{"formula": "NbPbO3", "sg": "Pm-3m", "xc": "r2SCAN", "volume [Å³ per atom]": 13.4}
{"formula": "TiHfCaBaO6", "sg": "I-4", "case": "-4.5% biaxial strain in the (001) plane", "xc": "LDA", "calculated smallest direct gap [eV]": 3.139}
{"formula": "RuPbO4", "sg": "P-42_1m", "xc": "PBEsol", "volume [Å³ per atom]": 12.4}
{"formula": "anatase-type ZrO2", "xc": "HSE06@PBE", "calculated smallest direct gap [eV]": 6.125, "measured": "ZrO2 (monoclinic, P21/c): smallest direct gap = 5.3 eV (electron energy loss spectroscopy)"}